First-principles data

With PET-OMAD-S (machine-learned potential), we obtain for cubic Laves phase LaIr₂ a bulk modulus of 174 GPa.
Calculations on TaMo [P4/nmm, tetragonal] with PBEsol yield an elastic constant C13 of 169.9 GPa, an elastic constant C33 of 375.3 GPa, an elastic constant C44 of 94.96 GPa, a Poisson's ratio (Hill average) of 0.318, a longitudinal speed of sound in a polycrystal of 5.221 km/s and a transverse speed of sound in a polycrystal of 2.699 km/s.
Calculations on 3R-cuprous aluminate (+1.5% uniaxial strain along [11-20]) with PET-OMAD-S (machine-learned potential) yield an energy relative to the unstrained cell of 1.743 meV/atom and a uniaxial stress, positive in tension of 3.697 GPa.
With PBEsol, we obtain for SrHBr (strontium hydride bromide) [P4/nmm, tetragonal] a lattice constant a of 4.183 Å, a lattice constant c of 7.160 Å, a density of 4.468 g/cm³, a mean distance to the nearest neighbour of 2.714 Å and a mean distance from Br to its 9 nearest neighbours of 3.224 Å. As measured, it has a = 4.246, c = 7.276 Å (PbFCl type) and a density of 4.24 g/cm³ (PbFCl type).
Calculations on Ni3Si [Pm-3m] with PET-OMat-S (machine-learned potential) yield a volume of 10.7 Å³ per atom.
With PET-OMAD-S (machine-learned potential), we obtain for hexagonal close-packed rhenium a volume of 14.6 Å³ per atom. When it is measured, the volume is 14.71 Å³/atom (diffraction).
Calculations on zinc-blende gallium antimonide [F-43m, cubic] (at 3 GPa) with B3PW91 yield a calculated band gap of 1.48 eV. Measurements on GaSb (zinc blende, F-43m) at ambient pressure find a band gap of 0.73 eV (300 K, direct).
With PBEsol, we obtain for NiCu [I4₁/amd, tetragonal] a mean Fermi velocity of 2.052 10⁵ m/s.